Computed values

ordered IrGe0.5Si0.5 in P21/m
functional: DFT-PBEsol
average DOS within approximately ±0.2 eV of the Fermi level: 0.509 states/eV per atom

Pd3PtGe2Si2 in Pm, -0.5% uniaxial strain parallel to [100]
functional: DFT-r2SCAN
average DOS within approximately ±0.2 eV of the Fermi level: 0.241 states/eV per atom

elemental sodium in Im-3m
functional: DFT-r2SCAN
average DOS within approximately ±0.2 eV of the Fermi level: 0.449 states/eV per atom
average vF: 11.11 10⁵ m/s

TiMoCN in P3m1, under biaxial strain of -2.4% in the (10-10) plane
functional: DFT-PBEsol
remark: doubtful: the k-mesh, or the interpolation on it, may be too coarse
average DOS within approximately ±0.2 eV of the Fermi level: 0.355 states/eV per atom

NbWSe3S, sheet, +0.8% biaxial strain in its plane
functional: GFN1-xTB (tight binding)
average DOS within approximately ±0.2 eV of the Fermi level: 0.732 states/eV per atom
strain-induced change in total energy: 1.132 meV atom⁻¹
mean in-plane stress (σxx + σyy)/2 (negative in compression): 0.632 N/m

monostrontium ruthenate in Imma
functional: vdW-DF-cx
average DOS within approximately ±0.2 eV of the Fermi level: 0.503 states/eV per atom
degree of spin polarisation around EF: -29.48 %
largest local spin magnetic moment μ_spin: 1.230 μ_B
observed: SrRuO3 (Pnma): ordered moment = 1.4 μB (for Ru, at a low temperature, by neutron diffraction, on a powder)

AlBSb2 in R3m, under biaxial strain of +1.5% in the (0001) plane
functional: DFT-PBEsol
average DOS within approximately ±0.2 eV of the Fermi level: 0.047 states/eV per atom
strain-induced change in total energy: 4.156 meV atom⁻¹
average in-plane stress (tensile positive): 1.910 GPa

TaMoS3Se in P3m1
functional: PBE+D3(BJ)
average DOS within approximately ±0.2 eV of the Fermi level: 0.412 states/eV per atom

SnV2S6, sheet
functional: DFT-r2SCAN
average DOS within approximately ±0.2 eV of the Fermi level: 0.581 states/eV per atom
degree of spin polarisation around EF: 99.35 %
largest local spin magnetic moment μ_spin: 1.206 μ_B

Ge4Si3C in Cm, under biaxial strain of -3.6% in the (001) plane
functional: GFN1-xTB (tight binding)
average DOS within approximately ±0.2 eV of the Fermi level: 0.214 states/eV per atom
strain-induced change in total energy: 22.17 meV atom⁻¹
average in-plane stress (tensile positive): -4.670 GPa

Sn3GeSi2 in Imm2
functional: RPBE
remark: doubtful
average DOS within approximately ±0.2 eV of the Fermi level: 0.059 states/eV per atom

Co3Fe in Pm-3m
functional: LAK
average DOS within approximately ±0.2 eV of the Fermi level: 0.541 states/eV per atom
average vF: 4.472 10⁵ m/s
degree of spin polarisation around EF: -61.59 %
largest local spin magnetic moment μ_spin: 3.041 μ_B

B2 TiCo in Pm-3m, -2.25% uniaxial strain along [111], other dimensions held
functional: DFT (LDA)
average DOS within approximately ±0.2 eV of the Fermi level: 1.267 states/eV per atom
average vF: 3.451 10⁵ m/s
largest local spin magnetic moment μ_spin: 0.000 μ_B

PbSi3CGe3 in R3m, at 3 gigapascals
functional: SCAN
average DOS within approximately ±0.2 eV of the Fermi level: 0.140 states/eV per atom

PtNiGeSi in Pm
functional: DFT-r2SCAN
average DOS within approximately ±0.2 eV of the Fermi level: 0.235 states/eV per atom

MnPTe3, free-standing 2D crystal, biaxially strained in plane by -3%
functional: DFT (LDA)
average DOS within approximately ±0.2 eV of the Fermi level: 0.824 states/eV per atom
degree of spin polarisation around EF: -55.05 %
largest local spin magnetic moment μ_spin: 1.597 μ_B
mean in-plane stress (σxx + σyy)/2 (negative in compression): -2.762 N/m

SnZrBi2Br2, free-standing 2D crystal
functional: MS2
remark: doubtful
average DOS within approximately ±0.2 eV of the Fermi level: 0.412 states/eV per atom

CoNi2TiAl4 in Pmmm
functional: DFT-PBEsol
average DOS within approximately ±0.2 eV of the Fermi level: 0.670 states/eV per atom

BiAlPAs in R3m, constrained to the InAlPAs lattice
functional: DFT-r2SCAN
average DOS within approximately ±0.2 eV of the Fermi level: 0.259 states/eV per atom

CoCuSi4 in R-3m
functional: BLYP
average DOS within approximately ±0.2 eV of the Fermi level: 0.315 states/eV per atom

WPBr in P-6m2, at 1 GPa
functional: DFT (LDA)
average DOS within approximately ±0.2 eV of the Fermi level: 0.771 states/eV per atom

Mo2ReS6 in P3m1, at 1.5 gigapascals
functional: PBE+D3(BJ)
average DOS within approximately ±0.2 eV of the Fermi level: 0.425 states/eV per atom
degree of spin polarisation around EF: 11.10 %

Ag in Fm-3m
functional: revPBE
remark: doubtful
average DOS within approximately ±0.2 eV of the Fermi level: 0.276 states/eV per atom

IrCoAl2 in Fm-3m, -1% uniaxial strain parallel to [111]
functional: DFT-PBEsol
average DOS within approximately ±0.2 eV of the Fermi level: 0.383 states/eV per atom
average vF: 3.643 10⁵ m/s
strain-induced change in total energy: 1.400 meV atom⁻¹
σ (uniaxial, tension positive): -3.577 GPa

VPtTe4 in P2/m
functional: revPBE
average DOS within approximately ±0.2 eV of the Fermi level: 0.596 states/eV per atom
degree of spin polarisation around EF: 49.26 %
largest local spin magnetic moment μ_spin: 1.603 μ_B

SnTiC2 in R-3m, constrained to the SnTiN2 lattice
functional: DFT-r2SCAN
average DOS within approximately ±0.2 eV of the Fermi level: 0.429 states/eV per atom
average vF: 4.947 10⁵ m/s

TaReS2Te2 in P-6m2
functional: DFT (LDA)
average DOS within approximately ±0.2 eV of the Fermi level: 0.704 states/eV per atom

ordered Cd0.8Zn0.2S0.6Te0.4 in I4mm
functional: DFT (LDA)
remark: doubtful
average DOS within approximately ±0.2 eV of the Fermi level: 0.185 states/eV per atom

TiMoC in P3m1, +1% uniaxial strain parallel to [0001]
functional: DFT-PBE
average DOS within approximately ±0.2 eV of the Fermi level: 0.590 states/eV per atom
average vF: 1.922 10⁵ m/s
strain-induced change in total energy: 0.992 meV atom⁻¹
σ (uniaxial, tension positive): 3.460 GPa

V6GaSi in Pm-3
functional: vdW-DF-cx
average DOS within approximately ±0.2 eV of the Fermi level: 1.589 states/eV per atom
degree of spin polarisation around EF: -10.99 %
largest local spin magnetic moment μ_spin: 0.198 μ_B

rocksalt yttrium monoarsenide, constrained to the ErAs lattice
functional: DFT-PBEsol
average DOS within approximately ±0.2 eV of the Fermi level: 0.118 states/eV per atom

tungsten(IV) oxide in P42/mnm, constrained to the SnO2 lattice
functional: DFT-PBE
average DOS within approximately ±0.2 eV of the Fermi level: 0.873 states/eV per atom
Voigt–Reuss–Hill shear modulus: 62.41 GPa
VRH Young's modulus: 166.5 GPa
elastic stiffness coefficient c11: 236.7 GPa
elastic stiffness coefficient c12: 160.0 GPa
elastic stiffness coefficient c13: 153.4 GPa